First-principles data

WC gives GeTi3O8 in Immm a computed E_g (direct) of 1.246 eV.

As measured, TiO2 (TiO2(B)) has a band gap of 3.0 eV (n-type). HSEsol predicts that TiO2 in P3121, no. 152 ([1-100] axis strained uniaxially by +1.6%) has a computed band-gap energy of 4.93 eV.

rigid-ion Morse (force field) gives ZrGeO4 in I-4m2 (-1.5% biaxial strain in the (110) plane) (remark: doubtful: it relaxed to a cell whose proportions differ from the given one's by over 8%) a strain energy of 4.940 meV/atom and an avg. in-plane stress (+ = tension) of -4.317 GPa.

LAK gives KLaZr2O6 in I-42m (remark: doubtful: it includes the strain energy of another functional's geometry) a ΔE_f of -3.56 eV atom⁻¹.

Experiment gives unstrained GeSe2 (amorphous) an optical gap of 2.25 eV. PBE+D3(BJ) predicts that GeSe2 in P-3m1 (on the lattice of TiSe2) has a computed band-gap energy of 0.00 eV.

In the lab, PbTiO3 (P4mm) shows a volume of 12.66 Å³/atom (90 K, diffraction). PBE gives cubic PbTiO3 an atomic volume of 12.5 Å^3/atom.

GFN1-xTB (tight binding) gives Ge2Si5C5 in Cm, no. 8 a DOS near E_F (about ±0.4 eV) of 0.168 states/eV per atom.

PET-MAD-S 1.6 (machine-learned potential) gives FeB-type TiSi ([100] axis strained uniaxially by +3%) an atomic volume of 15.0 Å^3/atom.

Experiment gives unstrained CuI (F-43m) an electron mass of 0.33 m_e (from emission band temperature shift, exciton-electron collision emission). PBEsol gives marshite (CuI) (under biaxial strain of -2.25% in the (111) plane) an electron effective mass of 0.14 mₑ.

MACE-MPA-0 (machine-learned potential) gives Ti3Ta3Al2C4 in P-3m1 (+2.4% biaxial strain in the (0001) plane) an atomic volume of 13.3 Å^3/atom.

PBEsol gives rhombohedral BaTiO3 in R3m, no. 160 ([0001] axis strained uniaxially by +1.6%) (remark: doubtful) a directionally averaged hole effective mass (harmonic mean) of 1.176 mₑ.

PBEsol gives CoNi3GeSi3 in Pm, no. 6 ([100], [010] shear strain component = +4.5%) a mean NN distance of 2.261 Å, a shortest Si nearest-neighbour distance of 2.244 Å and a longest Si–neighbour distance in the first coordination sphere of 2.692 Å.